First-principles data

Calculations on Pd3Bi in #59 (on the lattice of Pd3Sn) with DFT (r2SCAN) yield a calculated bandgap energy of 0.00 eV.

Experimentally, GaAl2N3 (alloy, P63mc) has a band gap of 4.87 eV (film, optical transmittance and reflectance). Calculations on GaAl2N3 in P-3m1 with mTASK yield a calculated bandgap energy of 4.69 eV.